Calculated properties

Task: estimate the rev-vdW-DF2 result for β-gallium monoselenide (under an applied pressure of 1 GPa).
Answer: calculated VBM–CBM gap 0.71 eV
As measured, GaSe (P63/mmc) at ambient pressure has a band gap of 2.01 eV (295 K, photoluminescence peak).